DFT results

Q: What does r2SCAN give for CaLa<sub>2</sub>O<sub>3</sub>Te (space group C2/m)?
A: The magnetization M is 0.0 μB/atom.

Task: estimate the r2SCAN result for Cu<sub>3</sub>TaTe<sub>3</sub>Se (space group R3m).
Answer: volume per atom 26 Å^3/atom

Q: What does HSE06+D3 give for WMo<sub>2</sub>Te<sub>6</sub> (space group Cm)?
A: The volume per atom is 23 Å^3/atom.

Q: What does r2SCAN give for Li<sub>6</sub>TlGe (space group P4/mmm)?
A: The magnetization M is 0.0 μB/atom.

Q: What does PBEsol with the coupling to phonons give for KAuGeH (space group P3m1)?
A: The Sommerfeld constant γ is 3.79 mJ/(mol K²).

Q: What does PBEsol give for Au<sub>2</sub>Al<sub>6</sub>Si (space group P-62m)?
A: The calculated band-gap energy is 0.0 eV.

Q: What does r2SCAN+U give for HgMnF<sub>6</sub> (space group R-3)?
A: The volume per atom is 13 Å^3/atom.

Q: What does rev-vdW-DF2 give for Ba<sub>2</sub>H<sub>3</sub>Cl (space group P-3m1)?
A: The magnetization M is 0.0 μB/atom.

Q: What does r2SCAN give for Ti2TcB4 (space group Imm2)?
A: The magnetization M is 0.0 μB/atom.

Task: estimate the r2SCAN result for AuGe (space group P6<sub>3</sub>/mmc).
Answer: magnetization M 0.0 μB/atom

Q: What does r2SCAN+U give for NiMnPo2O6 (space group R3)?
A: The theoretical density is 7.88 g/cc and the signed distance to the hull of all other phases (positive above) is 59 meV/atom.

Q: What does r2SCAN give for Li<sub>2</sub>MgPt<sub>4</sub>Zn (space group P4/mmm)?
A: The magnetization M is 0.0 μB/atom.

Q: What does r2SCAN give for Nb2BN (space group Cmcm)?
A: The thermal pressure coefficient at 300 K (r2SCAN) is 5.21 MPa/K.

Q: What does PBEsol give for YMgHg<sub>2</sub> (space group Fm-3m)?
A: The resistivity ρ at 300 K is 11 μΩ·cm.

Task: estimate the r2SCAN+D4 result for bismuth(III) iodide (space group Cmcm).
Answer: volume per atom 41 Å^3/atom
Experimentally, BiI3 (R-3) has a volume of 42.23 Å³/atom (diffraction).

Q: What does r2SCAN give for MoTcZn (space group P4/mmm) (no spin)?
A: The theoretical density is 9.86 g/cc, the E<sub>coh</sub> per atom is 4.47 eV atom⁻¹ and the density of states at the Fermi level is 0.748 per eV per atom.

Q: What does r2SCAN give for Na<sub>2</sub>TlGe<sub>3</sub>Cl<sub>9</sub> (space group P3c1)?
A: The magnetization M is 0.0 μB/atom.

Q: What does vdW-DF-cx give for CaPbS<sub>2</sub> (space group P4/mmm)?
A: The magnetization M is 0.0 μB/atom.

Task: estimate the r2SCAN result for CaMgHg2 (space group Fm-3m).
Answer: solar absorptivity of a planar surface 17 %, localised surface plasmon Q factor (−ε<sub>1</sub>/ε<sub>2</sub>) for 555 nm light 2.94, R at 555 nm 87 %, daylight transmittance at a film thickness of 10 nm 46 % and polarization contrast in reflectance at 555 nm 0 points

Task: estimate the r2SCAN+rVV10 result for BiF<sub>4</sub> (space group Cmce).
Answer: minimum plasma energy over polarizations 2.72 eV, solar absorptivity of a planar surface 64 %, localised surface plasmon Q factor (−ε<sub>1</sub>/ε<sub>2</sub>) for 633 nm light 0.00 and R at 633 nm 14 %

Q: What does r2SCAN+rVV10 give for lithium borofluoride (space group I4<sub>1</sub>/amd)?
A: The volume per atom is 9 Å^3/atom.
In the lab, LiBF4 (P3121) shows a volume of 12.67 Å³/atom (200 K, diffraction).

Task: estimate the r2SCAN result for NaMn<sub>2</sub>SbS (space group P4mm).
Answer: maximum atomic magnetic moment μ<sub>max</sub> 3.98 μB, saturation magnetisation μ_0M_s 0.00 T and energy gain of the FM state over the most stable alternative spin configuration -400 meV per magnetic atom

Q: What does r2SCAN give for rocksalt tin monoarsenide?
A: The ω<sub>log</sub> (r2SCAN) is 13.6 meV, the intrinsic London penetration depth calculated with r²SCAN is 28 nm, the coherence length ξ of the defect-free superconductor calculated with the r2SCAN functional is 827 nm, the Fermi-surface variation of the superconducting energy gap Δ calculated with r2SCAN is 27 % and the electron–phonon coupling constant times mean square phonon energy in r2SCAN is 115 meV².

Q: What does r2SCAN give for NaCdSb (space group Pnma)?
A: The theoretical density is 5.29 g/cc and the E<sub>coh</sub> per atom is 2.01 eV atom⁻¹.

Q: What does r2SCAN give for YThP2 (space group Pmmn)?
A: The theoretical density is 6.58 g/cc, the E<sub>coh</sub> per atom is 6.02 eV atom⁻¹ and the density of states at the Fermi level is 0.339 per eV per atom.

Task: estimate the r2SCAN result for SrGa<sub>2</sub>Ge<sub>2</sub> (space group P-3m1).
Answer: magnetization M 0.0 μB/atom

Task: estimate the r2SCAN result for KDyTi2O6 (space group Pmc21).
Answer: ε(0) 69

Q: What does r2SCAN+rVV10 give for CsLiHf<sub>2</sub>S<sub>5</sub> (space group Cmcm)?
A: The magnetization M is 0.0 μB/atom.

Q: What does r2SCAN+rVV10 give for KGeP (space group P6<sub>3</sub>mc)?
A: The theoretical density is 3.19 g/cc, the signed distance to the hull of all other phases (positive above) is 22 meV/atom and the E<sub>coh</sub> per atom is 3.23 eV atom⁻¹.

Q: What does LDA give for LiTaMoO<sub>6</sub> (space group P31c)?
A: The theoretical density is 6.72 g/cc.

Q: What does HSE06+D3 give for GaSeBr (space group Pnnm)?
A: The magnetization M is 0.0 μB/atom.

Task: estimate the G0W0 with the Bethe-Salpeter equation (from r2SCAN) result for NaPdPCl6 (space group P-1).
Answer: calculated optical energy gap from BSE on top of G0W0 2.16 eV, lowest zero-momentum exciton energy E<sub>X</sub> (G0W0/BSE) 2.20 eV and first singlet exciton binding energy using G0W0 levels 1.99 eV